Within PET-OMAD-S (machine-learned potential), the (100) surface plane of tetragonal SnSi2Ge3 (space group I-4m2) (H-terminated 4.0 Å slab) is found to have an excess energy per unit surface area vs. the bulk and free H2 molecules of 0.262 J/m^2.
Tin on the antimony site (site 1 of 2) in rhombohedral LaSb2FeO6 (space group R3) (1/6 substitution) was studied in DFT (PBEsol), where its energy of substitution equals 0.32 eV.
monoclinic YSc5N6 (space group C2/m) was studied in DFT-LDA, where its min. optical phonon freq. at Γ (imag. as negative) equals 172.2 cm⁻¹.
The (010) surface plane of orthorhombic ordered Mg0.25Cd0.75O (space group Amm2) (film thickness 8.6 Å) was studied in hybrid DFT (HSE06), where its calculated band gap equals 1.93 eV.
Within DFT (PBEsol), the (100) surface plane of monoclinic YAl4N5 (space group C2/m) (film thickness 4.3 Å) is found to have an E_vac − EF of 5.05 eV.
The (001) surface of SrSi2 (space group P4132) (8.1 Å film) was studied in DFT-LDA, where its E_vac − EF equals 3.69 eV.
Within DFT (PBEsol), the (11-20) surface plane of hexagonal HfMoN2 (space group P-6m2) (film thickness 7.4 Å) is found to have a DOS near EF (about ±0.2 eV) of 0.668 states/eV per atom.
Within HSE06@PBE, the (100) surface plane of orthorhombic Cd3SSe2 (space group Imm2) (film thickness 8.6 Å) is found to have a calculated direct band gap of 2.263 eV.
The (111) surface of cubic SrF2 (space group Fm-3m) (9.9 Å film) was studied in DFT (r2SCAN), where its mean nearest-neighbour distance equals 2.496 Å, its slab thickness between the outermost nuclei equals 8.309 Å and its minimum nearest-neighbour distance equals 2.492 Å.
A (11-20) film of CaMg2Bi2 (about 10 Å thick, with As for the outermost Bi) was studied in DFT (PBE), where its EA equals 3.24 eV.
Within GFN1-xTB (tight binding), P substituting for S (next to 3 Mo) in WMoS4 (space group P-6m2) (6.25% P) is found to have a calculated largest energy gap near the Fermi level of 1.055 eV and a calculated energy gap between occupied and unoccupied states of 0.000 eV. In experiments on undoped WMoS4 (alloy, P63/mmc), the band gap is 1.4 eV (photoluminescence at ambient conditions).
orthorhombic Ba7Ga4As9 (space group Pmmn) was studied in DFT (PBE) (remark: doubtful: it includes the strain energy of another functional's geometry), where its E_form equals -0.88 eV per atom.